Simulation summary

Calculations on Co3Ni4Na3O14 (R-3) (without spin polarization) with r²SCAN+rVV10 yield a formation energy from the elements of -1.28 eV atom⁻¹.

Calculations on Rb3NaRu2O8 (P-3m1) with r²SCAN yield a maximum magnetic moment on an individual atom of 0.78 μ_B, a μ_0M of 0.00 T and an energy advantage of parallel spin alignment over the best alternative arrangement of -5 meV per magnetic atom.

Calculations on TaTl3S4 (I-43m) with r²SCAN+rVV10 yield a magnetic moment of 0.00 μB per atom.

With r²SCAN+D4, we obtain for LuOBr (P4/nmm) a mean atomic volume of 19.8 A^3/atom. Experiment gives it a volume of 19.73 Å³/atom (293 K, diffraction).

With r²SCAN, we obtain for Hf2GeO6 (P-1) a computed band gap E_g of 5.14 eV.

With HSE, we obtain for CdTe2 (Pa-3) a computed band gap E_g of 1.07 eV. Experimentally, CdTe2 (Pa-3) has a band gap of 1.08 eV (film, indirect gap).

With PBE0, we obtain for Rb3ScF6 (Fm-3m) a computed minimum vertical gap between the valence and conduction bands of 8.95 eV, a volumetric mass density of 3.40 g/cm³ and a formation energy with respect to competing phases of 29 meV per atom.

Calculations on Al2CaSiO6 (P21/c) with r²SCAN yield a volumetric mass density of 3.44 g/cm³, a formation energy with respect to competing phases of 24 meV per atom and a cohesion energy of 6.39 eV atom⁻¹. As measured, Al2CaSiO6 (pyroxene, C2/c) has a density of 3.36 g/cm³.

With r²SCAN, we obtain for BeCoFeV (F-43m) a volumetric mass density of 7.23 g/cm³ and a cohesion energy of 4.65 eV atom⁻¹.

With r²SCAN+rVV10, we obtain for ordered ThSe1.5S0.5 (P21) a volumetric mass density of 7.14 g/cm³, a formation energy with respect to competing phases of 80 meV per atom and a cohesion energy of 6.04 eV atom⁻¹.

With r²SCAN, we obtain for H3Br4O2Cl (P1) a valence-band DOS effective mass of 4.50 m_0, a splitting between the top two valence bands at the VBM of 0.26 eV and a minimum splitting between the top two valence bands near the VBM of 0.15 eV.

Calculations on V4CeB4 (Immm) with r²SCAN (remark: the magnetic order is undecided) yield a magnetic moment of 0.00 μB per atom.